DFT results

1. Ag₂NiCr₂Se₆ in C2/m, monoclinic: r²SCAN magnetic moment 0.00 μB per atom
2. MnNiRuSn in F4̄3m, cubic: r²SCAN magnetic moment 1.25 μB per atom [measured: MnNiRuSn (alloy, L2_1-type with Ni/Ru disorder on 4c/4d, Fm-3m): saturation moment per atom = 0.4425 μB (3 K, SQUID magnetisation)]
3. Cr₂MnSi in Immm, orthorhombic: r²SCAN magnetic moment 0.00 μB per atom
4. LiEu2Al(CN2)4 in C2/c: r²SCAN magnetic moment 0.88 μB per atom
5. Rb2FeI4 in P21: r²SCAN+U+rVV10 magnetic moment 0.00 μB per atom
6. NaCu2U2S6 in P-1: r²SCAN magnetic moment 0.27 μB per atom
7. Fr₂K(CO₃)₂ in C2/m, monoclinic: r²SCAN magnetic moment 0.09 μB per atom
8. GdCCl in C2/m, monoclinic: r²SCAN+rVV10 magnetic moment 0.00 μB per atom
9. BaYNiO₄ in I4mm, tetragonal: r²SCAN+U magnetic moment 0.14 μB per atom
10. AgNiFeF₆ in P3̄1c, trigonal: r²SCAN+U magnetic moment 0.00 μB per atom
11. Sr₂ZnSi₂ in C2/m, monoclinic: r²SCAN magnetic moment 0.06 μB per atom
12. Y2NiPtO6 in P21/c: r²SCAN+U magnetic moment 0.20 μB per atom
13. BaCa2YPt in P4/mmm: r²SCAN magnetic moment 0.05 μB per atom
14. NaPaNp₂O₈ in C2, monoclinic: r²SCAN magnetic moment 0.00 μB per atom
15. Ni3PdPt12 in P4/mmm: r²SCAN magnetic moment 0.00 μB per atom
16. Y5Ir4Sn in P4/mmm: r²SCAN magnetic moment 0.01 μB per atom